Computed values

At the HSE06@PBE level, rhombohedral HfSnO4 [R-3m] (at 8 gigapascals) shows a computed band-gap energy of 4.19 eV.
According to DFT (PBE), HfGa [P-6m2] has a lowest zone-center optical phonon frequency (negative if imaginary) of 88.31 cm-1.
At the BLYP level, cubic NiS [Fm-3m] (biaxial ε_∥ = -0.5%, (001) plane) shows a cell volume per atom of 14.2 Å3/atom. In the lab, unstrained NiS (R3m) shows a volume of 13.96 Å³/atom (diffraction).
According to DFT (PBEsol), O3-NaScO2 (+3% equibiaxial strain in (0001), other strain components zero) has an average nearest-neighbor distance of 2.241 Å, a min. O–1NN distance of 2.161 Å and a d_max from O to its first coordination shell of 2.161 Å.
At the PET-OMat-S (machine-learned potential) level, orthorhombic K4Sb2O5 [Amm2] shows a cell volume per atom of 21.8 Å3/atom.
At the DFT-LDA level, an atomically thin sheet of ordered GeSe0.5Te0.5 (uniaxial strain of +1% in the sheet plane, transverse to the shortest primitive vector) shows an electron band mass of 0.60 m₀.
According to DFT (PBEsol), trigonal CaMg2Sb2 [P-3m1] (+2.4% strain along [1-100], no Poisson relaxation) has a computed minimum direct band gap of 1.203 eV.
According to DFT (PBEsol), moissanite-6H (SiC) (P63mc starting geometry (form 1)) has a ΔE relative to Imm2 of -658.9 meV per atom.